First-principles data

DFT-PBE predicts that a 2D sheet of Sc$_{4}$Se$_{3}$Te$_{3}$ has a CBM depth below vacuum of 4.8 eV.
HSE06@PBE predicts that the (010) surface of Li2GaAlO4 (space group C2/m) (4.3 Å film) has a valence band maximum below the vacuum level of 6.6 eV.
revPBE predicts that B2 NiMn(110) surface (12.2-Å-thick slab) has a density of electronic states g(E) within roughly 0.2 eV on either side of the Fermi level of 0.585 states/eV per atom, a spin polarization around the Fermi energy of -35.08 % and a maximum spin magnetic moment on a single atom of 3.757 μ_B.
DFT-r2SCAN predicts that a neutral Sn monovacancy (VSn) in Cu$_{2}$CoSnS$_{4}$ (CCoTS) (space group I-42m) (32-atom supercell) (remark: doubtful: the moment doesn't fit the electron count, so bands are partly filled on this k-mesh) has a total magnetic moment per cell of 2.296 μ_B and a maximum spin magnetic moment on a single atom of 2.077 μ_B.
DFT-PBEsol predicts that a neutral Y monovacancy (VY) in Y$_{2}$Zr$_{2}$O$_{7}$ (yttrium zirconate) (space group Fd-3m) (44-atom supercell) has a total magnetic moment per cell of 2.999 μ_B and a maximum spin magnetic moment on a single atom of 0.180 μ_B.
MACE-MPA-0 (machine-learned potential) predicts that a neutral P monovacancy (VP) (site 2 of 2) in Al$_{4}$P$_{3}$As (space group Amm2) (-1.2% biaxial (001) strain, 32-atom supercell, elemental reference states) has a defect formation enthalpy ΔH$_{f}$ of 3.4 eV.
DFT-r2SCAN gives Ga substituting for Si (GaSi) (next to 4 Si) in SnSi$_{7}$ (space group P-43m) (1 in every 28 substituted) a unit-cell edge length a of 5.585 Å, a mean dopant-site bond length (CN = 4) of 2.417 Å and a ΔV$_{atom}$/V$_{atom}$ of 0.405 %.
revTPSS predicts that the (001) surface of B20 CoGe (space group P213) (13.9 Å film) (remark: doubtful: it includes the strain energy of another functional's geometry) has a specific surface energy of 1.8 J/m².
HSE06@PBE predicts that P substituting for O (PO) (site 1 of 2) in Mg$_{2}$GeO$_{4}$ (magnesium orthogermanate) (space group P-3m1) (1 in every 16 substituted) has a theoretical energy gap between occupied and unoccupied states of 1.100 eV, a total magnetic moment per cell of 1 μ_B and a maximum spin magnetic moment on a single atom of 0.257 μ_B.
DFT-r2SCAN gives Th$_{3}$Sc (space group Pm-3m) a K$_{0}$ of 53 GPa.
DFT-PBEsol predicts that pyrochlore calcium pyroniobate has a unit-cell edge length a of 10.40 Å. As measured, it has a = 10.34 Å (diffraction).
HSE06@PBE gives Ge substituting for Si (GeSi) in Mg$_{2}$SnSiN$_{4}$ (space group C2) (1 in every 4 substituted) a theoretical maximum bandgap in the neighbourhood of the Fermi energy of 3.337 eV and a theoretical energy gap between occupied and unoccupied states of 3.337 eV.